orthorhombic LuGaO$_{3}$ by HSE06 (remark: without LO-TO splitting) => highest Γ-point phonon frequency 682 cm^-1
MnGa2Se4 (space group I-4) by r2SCAN+rVV10 (remark: without LO-TO splitting) => highest Γ-point phonon frequency 252 cm^-1 [experiment: highest zone-centre phonon 255.3 cm⁻¹ (single crystal, 295 K, polarised Raman)]
In$_{4}$GeSe$_{4}$ (space group Pa$\bar{3}$) by r2SCAN+rVV10 (remark: without LO-TO splitting) => highest Γ-point phonon frequency 238 cm^-1
MgBeSn$_{2}$P$_{4}$ (space group I$\bar{4}$) by r2SCAN (remark: without LO-TO splitting) => highest Γ-point phonon frequency 520 cm^-1
NaAlTe2 (space group I4/mcm) by B3LYP (remark: without LO-TO splitting) => highest Γ-point phonon frequency 342 cm^-1
Li2Ba6Ti16O39 (space group C2/m) by r2SCANh (remark: without LO-TO splitting) => highest Γ-point phonon frequency 917 cm^-1
Na$_{3}$WN$_{3}$ (space group Cc) by r2SCAN (remark: without LO-TO splitting) => highest Γ-point phonon frequency 1002 cm^-1
CrZrSbO$_{6}$ (space group P4$_{2}$nm) by r2SCAN+U (remark: without LO-TO splitting) => highest Γ-point phonon frequency 793 cm^-1
Y2ZnO4 (space group C2/m) by r2SCANh (remark: without LO-TO splitting) => highest Γ-point phonon frequency 702 cm^-1
LiNb$_{2}$O$_{5}$ (space group C2/m) by HSE06 (remark: without LO-TO splitting) => highest Γ-point phonon frequency 800 cm^-1
ordered Mg$_{0.75}$Zn$_{0.25}$O (space group I4/mmm) by r2SCAN (remark: without LO-TO splitting) => highest Γ-point phonon frequency 537 cm^-1
paraelectric SrBi$_{2}$Ta$_{2}$O$_{9}$ (space group I4/mmm) by r2SCANh (remark: without LO-TO splitting) => highest Γ-point phonon frequency 794 cm^-1